Calculated properties

orthorhombic ScMoN₃ (Cmcm) / PBEsol / harmonic average of the effective mass of holes over crystal directions: 0.527 m_e / isotropic shear modulus μ (Hill approximation): 67.97 GPa / Young's modulus E in the Hill approximation: 179.7 GPa / polycrystalline Poisson's ratio ν (Hill average): 0.322 / longitudinal wave speed cL in a polycrystal: 7.104 km s⁻¹
K2MgGeSe4 (I-42m) / vdW-DF2 / heat of formation: -1.10 eV atom⁻¹
tetragonal VRu₂Zn (P4/mmm), external pressure of 16 GPa / r²SCAN / a-axis lattice constant: 2.939 Å / unit cell dimension c: 5.808 Å / density: 10.54 g/cm³ / ⟨dNN⟩: 2.527 Å / shortest Ru nearest-neighbour distance: 2.519 Å / first-shell Ru bond distance (max.): 2.962 Å
hexagonal TiHfCAs (P6₃mc) / PBEsol / theoretical band gap: 0.00 eV
cubic Mn₄Rh₄BiSb₃ (P4̄3m) / PBEsol+DMFT / largest screened d-shell local moment in the paramagnetic phase: 3.838 μB / instantaneous d-shell moment (maximum over sites): 3.951 μB
monoclinic InAlBP₃ (Cm) / HSE06 / theoretical Eg (direct): 1.441 eV
tetragonal Ba₂OTe (P4/nmm) / r²SCAN (remark: without LO-TO splitting) / maximum zone-center phonon frequency (no LO-TO splitting): 372 1/cm
monoclinic Na₂BiSbSe₄ (P2/m) / HSE06 / theoretical Eg (direct): 1.606 eV
BaPbF6 (R-3) / PET-MAD-S 1.6 (machine-learned potential) / heat of formation: -3.00 eV atom⁻¹
Ti2CN4 (P-3m1) / PET-OMAD-S (machine-learned potential) (remark: without LO-TO splitting) / maximum zone-center phonon frequency (no LO-TO splitting): 2076 1/cm
CsRbSbF5 (Amm2) / r²SCAN / heat of formation: -2.83 eV atom⁻¹
tetragonal BaAuGa₃ (I4mm) / HISS / lowest optical phonon frequency at Γ (imaginary shown as negative): 69.96 1/cm
orthorhombic Ga₂AlAsSb₂ (Imm2) / r²SCAN (remark: without LO-TO splitting) / maximum zone-center phonon frequency (no LO-TO splitting): 329 1/cm
tetragonal MgNiO₂ (I4₁/amd), +2% (001) biaxial strain, out-of-plane dimension fixed / rigid-ion Morse (force field) (remark: not the ground state; without LO-TO splitting) / maximum zone-center phonon frequency (no LO-TO splitting): 641 1/cm
orthorhombic Mo₂RhAg (Pmmm) / HSE06 / lowest optical phonon frequency at Γ (imaginary shown as negative): 101.6 1/cm
trigonal Sn₂PtSe₆ (P3̄1m), +1.5% (0001) biaxial strain, out-of-plane dimension fixed / rev-vdW-DF2 / lowest optical phonon frequency at Γ (imaginary shown as negative): 51.51 1/cm
rhombohedral Tl₆WO₁₂ (R3̄) / r2SCAN+rVV10 / heat of formation: -1.17 eV atom⁻¹
monoclinic Sn₂Bi₂Te₄S (Cm) / PBEsol / heat of formation: -0.21 eV atom⁻¹
LaNi2P2 (I4/mmm), at 5 GPa / r²SCAN / intrinsic resistivity at 300 K: 24.3 μΩ-cm [experiment: LaNi2P2 (I4/mmm) at ambient pressure: resistivity = 152 μΩ cm (polycrystal, 300 K, four-probe ac)]
monoclinic In₂Te (C2/m) / PBEsol / shortest In nearest-neighbour distance: 3.028 Å / first-shell In bond distance (max.): 3.173 Å
orthorhombic BaCa₃Be₂N₄ (Amm2) / HSE06 / volume: 16.1 Å³ per atom
rhombohedral zinc germanium arsenide (R3m) / PET-OMat-S (machine-learned potential) (remark: metallic, and in good metals electrons carry most of the heat; the lattice part leaves out scattering by electrons, so may be too high) / Tr(κL)/3 at room temperature: 10.26 W/mK / 300 K lattice thermal conductivity (LTC) transverse to the c axis: 11.73 W/mK / lattice thermal conductivity parallel to c (300 K): 7.318 W/mK / isotropic average of the lattice thermal conductivity tensor at room temperature in the absence of isotopic disorder: 10.51 W/mK [experiment: ZnGeAs2 (I-42d): thermal conductivity = 11 W/(m K) (300 K), thermal conductivity = 11.3 W/(m K) (298 K), thermal conductivity = 0.11 W/(cm K) (300 K)]
ZnIn2ZrN4 (I-4) / r2SCAN+D3(BJ) / heat of formation: -0.57 eV atom⁻¹
hexagonal Mg₃PtGa₃Ge₂ (P6̄2m) / optB88-vdW / volume: 18.6 Å³ per atom
rhombohedral Ir₄Cu₃ (R3), external pressure of 5 GPa / PBEsol (remark: without LO-TO splitting) / maximum zone-center phonon frequency (no LO-TO splitting): 234 1/cm
MgPtZnIn (F-43m) / PBEsol / heat of formation: -0.35 eV atom⁻¹
tetragonal CaRu₂As₂ (I4/mmm) / HSE06 / theoretical band gap: 0.00 eV
orthorhombic CdSnAsBi (I2₁2₁2₁) / r²SCAN / heat of formation: -0.05 eV atom⁻¹
Zr2GeSiO8 (C2/m) / HSE06 / theoretical band gap: 2.98 eV
monoclinic Sb₂SO₆ (C2/c) / PBEsol / static dielectric constant: 19.5
monoclinic La₂Zn₂AlGa (Cm) / HSE12s / volume: 23.3 Å³ per atom
tetragonal NbCoIrSi₂ (I4̄m2) / TM / heat of formation: -0.64 eV atom⁻¹